Calculated properties

H$_{2}$MnO$_{2}$, 2D form; r2SCAN meta-GGA; magnetic moment: 1.00 μB per atom
CaMnO$_{3}$ (Pnma, orthorhombic); DFT-LDA (remark: not the ground state); magnetic moment: 0.60 μB per atom
Y2Fe2Co15 (R-3m); DFT (PBE); magnetic moment: 1.41 μB per atom
TaVMo2Se8 (P-6m2); PBE+D3(BJ); magnetic moment: 0.07 μB per atom
hexagonal ErCo3B2 (P6/mmm, No. 191); DFT (PBEsol) (remark: doubtful); magnetic moment: 0.48 μB per atom [experimental value: saturation moment per atom = 1.483 μB (magnetization at 4.2 K up to 7 T)]
MnFe2Pd4Ni5 (Pmm2), +1% biaxial strain in the (001) plane; DFT-LDA; magnetic moment: 1.16 μB per atom
Fe3NiB2 (Fmm2), +2% biaxial strain in the (001) plane; WC; magnetic moment: 0.90 μB per atom
cubic CaRuO$_{3}$ (Pm$\bar{3}$m, cubic), constrained to the SrRuO$_{3}$ lattice; PBE+rVV10L; magnetic moment: 0.40 μB per atom
Cr$_{2}$B$_{2}$C (Cmcm, orthorhombic); DFT (PBE); magnetic moment: 0.00 μB per atom
AlMoCo$_{6}$ (P$\bar{6}$m2, hexagonal), under biaxial strain of +1.6% in the (11$\bar{2}$0) plane; DFT-LDA; magnetic moment: 0.56 μB per atom
Co$_{3}$NiCu$_{3}$Zn (P$\bar{6}$m2, hexagonal), external pressure of 2 GPa; RPBE; magnetic moment: 0.62 μB per atom
BaSrFeBiO$_{6}$ (F$\bar{4}$3m, cubic); DFT-LDA (remark: not the ground state); magnetic moment: 0.30 μB per atom
FeCoPtNi (Pmmm, orthorhombic); DFT (PBE); magnetic moment: 1.38 μB per atom [experimental value: Fe0.25Co0.25Ni0.25Pt0.25 (alloy, Fm-3m): saturation moment per atom = 1.456 μB (50 K, isothermal magnetization curve)]
TiVO$_{4}$ (I4$_{1}$md, tetragonal), under biaxial strain of +2.25% in the (001) plane; DFT (PBEsol); magnetic moment: 0.17 μB per atom
MnZn2S3 (I-4m2); DFT (PBEsol); magnetic moment: 0.00 μB per atom
La$_{2}$FeAlO$_{6}$ (P4/mmm, tetragonal), external pressure of 8 GPa; SCAN (remark: doubtful); magnetic moment: 0.42 μB per atom
Mn$_{2}$OSe (P$\bar{4}$m2, tetragonal); DFT (PBEsol); magnetic moment: 0.00 μB per atom
TmLi$_{2}$In (Fm$\bar{3}$m, cubic), constrained to the TmAu$_{2}$In lattice; PW91; magnetic moment: 0.37 μB per atom
Ti3VO8 (Immm), -0.5% uniaxial strain along [010]; DFT (PBE); magnetic moment: 0.08 μB per atom
TaCrRu$_{2}$N$_{4}$ (P3m1, trigonal); AM05 (remark: doubtful: differences from other cells or methods may come from unequal k-meshes, smearings or other settings); magnetic moment: 0.17 μB per atom
MnCo$_{6}$Pt (P4/mmm, tetragonal), +1% uniaxial deformation along [110]; DFT (PBEsol) (remark: doubtful); magnetic moment: 0.67 μB per atom
Mo$_{4}$FeCoB$_{4}$ (P4/m, tetragonal), (110) in-plane biaxial strain of +2%, no out-of-plane cell relaxation; revPBE; magnetic moment: 0.20 μB per atom
Fe$_{2}$CoPt (Cmcm, orthorhombic); DFT (PBEsol); magnetic moment: 1.84 μB per atom
TiV$_{3}$O$_{8}$ (Cm, monoclinic), under biaxial strain of -2.4% in the (001) plane; r2SCAN meta-GGA; magnetic moment: 0.25 μB per atom